| formula | symmetry | functional | remark | formation energy per atom [eV per atom] | lab value |
|---|---|---|---|---|---|
| In2Li3 | R-3m | DFT-PBE | doubtful: it includes the strain energy of another functional's geometry | -0.31 | formation enthalpy -130.5 kJ/mol, or -0.2705 eV/atom (298 K, solution calorimetry in liquid tin) |